DFT results

According to LDA (VWN), Ti3WSi8 in C222 has a density of states within about 0.4 eV of the Fermi level of 0.345 states/eV per atom.
At the r2SCAN meta-GGA level, Zr substituting for Hf in Hf2Ta2V3C7 in R-3m (25% Zr) shows a density of states within about 0.4 eV of the Fermi level of 0.423 states/eV per atom.
At the optB88-vdW level, hcp Cu in No. 194 shows a volume of 11.8 Å³/atom. When Cu (Fm-3m) is measured, the volume is 11.81 Å³/atom (diffraction).
According to BEEF-vdW, Al3Cu4Ag (11-20) in No. 156 (4.1 Å slab) has a work function of 4.57 eV.
According to r2SCAN meta-GGA, Ge_As in Ag2Ba2AsSb in No. 187 (sublattice concentration 1/4) has a substitution energy of 1.44 eV.
According to r2SCAN meta-GGA, PtPd12Bi3 in P4/mmm has a lattice constant a of 4.049 Å and a lattice constant c of 16.26 Å.
At the EAM (force field) level, the (110) surface of Fe5PtPd3Ni in P4mm (3.7 Å film) shows a surface energy of 1.92 J/m2.
At the MACE-MPA-0 (machine-learned potential) level, FeTi2 in No. 139 shows a formation energy of -0.23 eV/atom.
According to PBEsol+DMFT, GaFeMnMo (110) in No. 216 (4.1 Å slab) has a largest lasting moment of a d shell in the paramagnet of 2.336 μB and a largest instantaneous moment of a d shell of 2.888 μB.
According to r2SCAN meta-GGA, Zn8Au3 in No. 12 has a density of states within about 0.4 eV of the Fermi level of 0.205 states/eV per atom.
According to PBEsol+DMFT, neutral H_i in AuNiTe4 in No. 10 (24-atom host supercell) has a largest lasting moment of a d shell in the paramagnet of 0.150 μB and a largest instantaneous moment of a d shell of 1.025 μB.
At the GW (G0W0 from r²SCAN) level, a two-dimensional structure of Ge2SeTe in No. 26 (thickness of 3 layers) (remark: doubtful: the cells may differ in a second way, such as a distortion that only some of them made, so their differences needn't come from the stated change) shows a calculated smallest direct gap of 0.646 eV.
According to SevenNet-0 (machine-learned potential), Si_Al in Al2NiNb in No. 123 (sublattice concentration 1/16) has a substitution energy of -0.22 eV.
According to r2SCAN meta-GGA, Si_As (site 1 of 2) in Al3PAsSb in No. 156 (sublattice concentration 1/8) has a lattice constant a of 4.067 Å, a lattice constant c of 20.19 Å, a mean distance from the doped site to its 4 nearest neighbours of 2.410 Å and a change in volume per atom of -0.076 %.
According to r²SCAN+D3(BJ)-ATM, AlGaB2P4 in No. 8 has a hole mass (harmonic mean over directions) of 0.292 m_e.
At the r²SCAN+rVV10 level, Na_Zn in chalcopyrite SnZnAs2 (sublattice concentration 1/8) (remark: doubtful) shows a net spin moment of the cell of 0.185 μB and a largest spin moment on one atom of 0.021 μB.